DFT results

Ta₂IrCo₃ (R3̄m, No. 166) by r²SCAN+rVV10 (remark: doubtful: the cells may be in different spin or electronic states, so their differences needn't come from the stated change) → energy of formation -0.3 eV per atom
LaSc₃GaN₅ (R3m, No. 160) by PBEsol → shear modulus (Hill average) 78.78 GPa, Young's modulus (Hill average) 206.9 GPa, elastic constant C11 303.0 GPa, elastic constant C12 128.6 GPa, elastic constant C13 104.0 GPa, elastic constant C33 383.9 GPa
NbMo₂Ir (Ama2, No. 40) by PET-OMAD-S (machine-learned potential) → shear modulus (Hill average) 96.95 GPa, Young's modulus (Hill average) 258.1 GPa, Poisson's ratio (Hill average) 0.331, longitudinal speed of sound in a polycrystal 5.501 km/s, transverse speed of sound in a polycrystal 2.763 km/s, elastic Debye temperature 369.3 K
Ru₂AlCu (R3̄m, No. 166) by r²SCAN (remark: without LO-TO splitting) → top optical phonon 375 cm⁻¹
BaAlAu₂Ga (I4̄m2, No. 119), on the lattice of BaMgAu2Ga by PBEsol → resistivity times mean free path, ρλ (along c) 22.08 10⁻¹⁶ Ω m²
In₇N₃Sb₄ (R3, No. 146) by PET-OMat-S (machine-learned potential) → bulk modulus 58 GPa
La2NiRhGe6 (Amm2) by GAM → energy of formation -0.5 eV per atom
Sr6AsN (C2/m), -3% uniaxial strain along [100], other dimensions held by TASK → calculated band gap 0.0 eV
InTe (R3m), -4.5% biaxial strain in the (0001) plane by r²SCAN+D3(BJ) (remark: without LO-TO splitting) → top optical phonon 219 cm⁻¹
Rh2O3(II)-type indium oxide, +1.5% uniaxial strain along [010], other dimensions held by r²SCAN (remark: without LO-TO splitting) → top optical phonon 607 cm⁻¹ [experimental value: unstrained In2O3 (cubic bixbyite, Ia-3): highest zone-centre phonon = 636.2 cm⁻¹ (single crystal, 10 K, Raman spectroscopy)]
WRh₅ (P6̄2m, No. 189) by HISS → volume 14 Å³ per atom
alpha-tungsten trioxide (P4/nmm, No. 129) by HSE06 → lattice constant a 5.280 Å, lattice constant c 3.981 Å, density 6.936 g/cm³, mean distance to the nearest neighbour 1.807 Å, shortest distance from W to its first shell of neighbours 1.725 Å, longest distance from W to its first shell of neighbours 1.888 Å [experimental value: a = 5.25, c = 3.915 Å (tetragonal, above 700 °C); WO3 (P21/c): density = 7.16 g/cm³ (crystalline, approximate)]
TaNb₃AsSb₃ (Pmm2, No. 25) by PBEsol → elastic Debye temperature 329.6 K
NiZnSi (Imma, No. 74), on the lattice of NiZnGa by SOGGA → net moment 0.0 μB per atom
CdSnS₂ (R3̄m, No. 166) by HISS → calculated smallest direct gap 0.969 eV
ScAuF₄ (P4/mmm, No. 123) by r²SCAN → volume 13 Å³ per atom
Ag₂Tl (Cm, No. 8) by BEEF-vdW → energy of formation 0.1 eV per atom
Ag₂Al₅ (C2/m, No. 12) by r²SCAN → mean distance from the Ag site to its 12 nearest neighbours 2.861 Å
Pt₃Ga (R3̄m, No. 166) by mBEEF → density of states within about 0.4 eV of the Fermi level 0.498 states/eV per atom
CoCu₂Sn₂ (P3m1, No. 156), at 16 GPa by PBEsol → density of states within about 0.2 eV of the Fermi level 0.373 states/eV per atom
silicon monotelluride (Cmc2₁, No. 36), -2% biaxial strain in the (010) plane by rev-vdW-DF2 → volume 28 Å³ per atom
scandium tantalate (Cmmm, No. 65) by WC → hole mass (harmonic mean over directions) 2.097 m_e
AgAuSn (I4mm) by PBEsol → lowest optical phonon at the zone centre (negative if imaginary) 80.67 cm⁻¹
Sr₄PbTe₅ (I4/mmm, No. 139) by PET-OMat-S (machine-learned potential) → shear modulus (Hill average) 19.78 GPa, Young's modulus (Hill average) 49.62 GPa, elastic constant C11 58.66 GPa, elastic constant C12 30.83 GPa, elastic constant C13 11.36 GPa, elastic constant C33 78.71 GPa